Simulation summary

MS2 predicts that Ge7Pb in P3m1, no. 156 has a computed energy band gap of 0.00 eV. PET-OMat-S (machine-learned potential) gives Rb2PbAs2 in Ibam a V/N of 40.0 Å3/atom. HSE gives tetragonal O3SrTi (+3.6% shear, axes [110] and [001]) a computed E_g (direct) of 3.319 eV, an elastic strain energy of 5.796 meV per atom and a shear stress of 4.422 GPa. Measurements on unstrained O3SrTi (perovskite, I4/mcm) find a band gap of 3.26 eV (single crystal, 3 K, optical absorption). GGA-PBEsol gives As3H4SbSr4 in Cm, no. 8 a formation enthalpy of -0.69 eV/atom. r²SCAN gives AgAl4Cu in P4/mcc, no. 124 a lowest zone-center optical phonon frequency (negative if imaginary) of 60.36 cm-1. GGA-PBEsol predicts that C3Ga2Hf5 in R-3m, no. 166 has a DOS within ~0.2 eV of E_F of 0.237 states/eV per atom, an isotropic shear modulus μ (Hill approximation) of 120.2 GPa, a Young's modulus (Voigt–Reuss–Hill average) of 288.6 GPa, a single-crystal elastic constant C11 of 343.6 GPa, a single-crystal elastic constant C12 of 80.84 GPa and a single-crystal elastic constant C13 of 80.06 GPa. GGA-PBEsol predicts that Al3Au2In in P-4m2, no. 115 has a lowest zone-center optical phonon frequency (negative if imaginary) of 69.65 cm-1, an e-ph resistivity at 300 K (I ∥ ab) of 6.504 micro-ohm cm, a ρ_ph(300 K) along c of 7.336 micro-ohm cm, an electron-phonon coupling parameter of 0.347 and an electron mean free path (EMFP) at 300 K of 17.59 nm. SCAN predicts that Ga5PSb4 in I-4, no. 82 (remark: doubtful: it includes the strain energy of another functional's geometry) has a formation enthalpy of -0.21 eV/atom. r²SCAN predicts that C3Mo2NbTa in R3m, no. 160 has a V/N of 11.8 Å3/atom. PET-MAD-S 1.6 (machine-learned potential) predicts that CGe2SiSn4 in Amm2, no. 38 has a lowest zone-center optical phonon frequency (negative if imaginary) of 45.04 cm-1. r2SCAN+D3(BJ) predicts that F2O6P2Zr in P-3m1, no. 164 (+3% biaxial (0001) strain at constant perpendicular cell length) has a ⟨d_NN⟩ of 1.576 Å, a shortest center-to-vertex distance in the O coordination polyhedron of 1.518 Å and a longest O–neighbour distance in the first coordination sphere of 1.518 Å. WC predicts that GaPtScY in Amm2, no. 38 has a DOS within ~0.2 eV of E_F of 0.771 states/eV per atom and an average Fermi velocity of 3.095 10⁵ m/s. HSE predicts that TiP in Fm-3m (on the lattice of AlP) has a DOS within ~0.2 eV of E_F of 0.531 states/eV per atom and an average Fermi velocity of 6.473 10⁵ m/s. GGA-PBEsol predicts that Ba4CaSc3Sb4 in I-42m has a formation enthalpy of -0.80 eV/atom. PET-OMAD-S+D3(BJ) (machine-learned potential) predicts that Ba5Ta4O15 in P-3m1 (+2% biaxial strain in the (0001) plane) has an elastic strain energy of 9.020 meV per atom and an average in-plane stress (tensile positive) of 5.071 GPa. rVV10 predicts that PNO2F6 in C2/m (at 1 GPa) has a computed energy band gap of 3.41 eV. r2SCAN+D3(BJ) predicts that Al2O6SnZn in P-3m1, no. 164 has a V/N of 11.1 Å3/atom. PET-MAD-S 1.6+D3(BJ) (machine-learned potential) predicts that BGa3P4 in P-4m2, no. 115 (remark: without LO-TO splitting) has a highest Γ-point phonon frequency of 661 cm-1. r²SCAN gives BBa2BrO3 in P-3m1, no. 164 a m_e* of 0.51 m₀. r²SCAN gives Hg8S6SeTe in Pm, no. 6 a highest Γ-point phonon frequency of the simulation cell of 270.1 cm-1 and an E_mix (ref. Hg4S3Se and Hg4S3Te, both Pmn21) of 1.643 meV per atom. GW (G₀W₀@r2SCAN) gives orthorhombic SeSn in Pnma, no. 62 (uniaxial strain ∥ [100]: +1.6%) a computed energy band gap of 1.05 eV. When unstrained SeSn (orthorhombic layered (GeS type), Pnma) is measured, the band gap is 0.8 eV (single crystal, 300 K, optical reflectance). r²SCAN predicts that Al5AsNP2Sb in Cm, no. 8 has a formation enthalpy of -0.58 eV/atom. GGA-PBEsol gives CN2VW2 in C2, no. 5 a V/N of 9.6 Å3/atom. MS0 predicts that Al2In2O8Sn in C2/m, no. 12 has a computed energy band gap of 3.02 eV.